Ga$_2$Al$_3$Sb$_5$ [Imm2]
functional: PBEsol
calculated band-gap energy: 0.78 eV

La$_2$Pt$_2$Al [Immm]
functional: r²SCAN
calculated band-gap energy: 0.00 eV

Li$_2$AgAsS$_4$ [I$\bar{4}$2m], +4.5% equibiaxial strain in (100)
functional: r²SCAN
calculated band-gap energy: 1.68 eV

Al$_4$PAs$_2$Sb [R3m], uniaxially strained by +3% along [0001], zero transverse strain
functional: PBE0
calculated band-gap energy: 1.68 eV

Ti$_2$NbCu$_6$ [P6/mmm]
functional: optB88-vdW
calculated band-gap energy: 0.00 eV

HfNi$_3$Zn$_4$ [I4/mmm]
functional: SCAN
calculated band-gap energy: 0.00 eV

CsNaHgSe$_2$ [I$\bar{4}$m2]
functional: HSE06
calculated band-gap energy: 1.39 eV

orthorhombic Cu$_3$Ge, -1.5% equibiaxial strain in (001)
functional: r²SCAN+SOC
calculated band-gap energy: 0.00 eV

CdZn$_5$S$_4$Te$_2$ [P3m1], same cell size and shape as MgZn$_5$S$_4$Te$_2$
functional: LDA
calculated band-gap energy: 0.00 eV

β-BaHfP$_2$O$_8$, +1.5% equibiaxial strain in (0001)
functional: revPBE0
calculated band-gap energy: 6.79 eV

TiMoReS6 [Cm], at 4.5 GPa
functional: LDA
calculated band-gap energy: 0.00 eV

Sr$_3$Ca$_3$Pt$_3$Ag$_2$Au [C2], +1.2% equibiaxial strain in (100)
functional: r²SCAN
calculated band-gap energy: 0.00 eV

NaMoCl$_6$ [R$\bar{3}$], +2% [0001] uniaxial strain
functional: PBEsol+DMFT
calculated band-gap energy: 0.00 eV

Zr6Cr3CuIr2 [Cmmm]
functional: PBEsol
calculated band-gap energy: 0.00 eV

CaPtSiGe$_2$ [I4mm], +2.4% equibiaxial strain in (110)
functional: HSE06
calculated band-gap energy: 0.00 eV

LiAuC$_2$ [P$\bar{6}$m2]
functional: HSE06
calculated band-gap energy: 2.02 eV

Cd$_2$Zn$_3$Se$_4$Te [R3m]
functional: PBEsol
calculated band-gap energy: 0.00 eV

La$_2$Cu$_2$GeSi [P4mm], same cell size and shape as La$_2$Ru$_2$GeSi
functional: r²SCAN
calculated band-gap energy: 0.00 eV

BiGaO$_2$S [P4mm]
functional: HSE06
calculated band-gap energy: 2.41 eV

AlSeAt [C2/m]
functional: HISS
calculated band-gap energy: 2.30 eV

perovskite LaLuO$_3$
functional: ωB97X
calculated band-gap energy: 11.41 eV
lab value: optical gap 5.6 eV (perovskite)

Sr$_6$ZrO$_8$ [Fm$\bar{3}$m], +1.5% [111] uniaxial strain
functional: HSE06
calculated band-gap energy: 5.24 eV

Pt5S3Se5Te2 [P3m1]
functional: rVV10
calculated band-gap energy: 0.00 eV

W$_3$MoO$_8$ [Pmm2]
functional: r²SCAN
calculated band-gap energy: 0.80 eV

Ba$_2$Mn$_3$As$_2$O$_2$ [I$\bar{4}$m2]
functional: vdW-DF
calculated band-gap energy: 0.00 eV

CGe2Si5 [P3m1], +2.25% shear strain between [11-20] and [1-100]
functional: GFN1-xTB (tight binding)
calculated band-gap energy: 0.00 eV

ScGa$_2$AlN$_4$ [Cmmm]
functional: HSE06
calculated band-gap energy: 1.67 eV

β-BeO, -1.2% equibiaxial strain in (100)
functional: r²SCAN
calculated band-gap energy: 8.21 eV
lab value: unstrained BeO (wurtzite, P63mc): band gap 10.6 eV

Tl2MgGeS4 [I-42m]
functional: TPSSh
calculated band-gap energy: 1.40 eV

Hf$_2$TaSe$_3$Te$_3$ [P3m1], -3% equibiaxial strain in (0001)
functional: r²SCAN
calculated band-gap energy: 0.00 eV

TiV2Ru [F-43m], at 3 GPa
functional: mBEEF
calculated band-gap energy: 0.00 eV

Ag2B2TeS2Se [C2]
functional: TPSS
calculated band-gap energy: 1.13 eV